First-principles data

Compound & Symmetry & System & Theory & Mean atomic volume [Å³ per atom] & experiment \\
\hline
BeGeS3 & R3m & -1.6% (0001) biaxial strain & PET-MAD-S 1.6+D3(BJ) (machine-learned potential) & 18.6 & - \\
VTi3O6 & R3 & - & PBEsol & 10.1 & - \\
RuSi2 & Fm-3m & - & LDA+SOC & 14.6 & - \\
BaHfTi2O7 & Imma & - & PBEsol & 12.1 & - \\
PdPtSbNa & P3m1 & - & PBE & 21.3 & - \\
Au2Hf & I4/mmm & - & PBE & 18.8 & - \\
ZnMgO2 & R-3m & ε_[0001] = +1%, uniaxial & rigid-ion Morse (force field) & 9.3 & - \\
CsCl-type HgLa & - & - & vdW-DF-cx & 28.2 & volume = 28.85 Å³/atom (diffraction) \\
cubic SrCl2 & - & - & PET-OMAD-S (machine-learned potential) & 27.5 & volume = 28.30 Å³/atom (diffraction) \\
MoW & R-3m & - & PBE & 16.3 & - \\
SnSi4C5 & Imm2 & - & PBE & 11.5 & - \\
MnP-type FeAs & Pnma & - & PET-OMat-S (machine-learned potential) & 13.4 & volume = 13.81 Å³/atom (diffraction) \\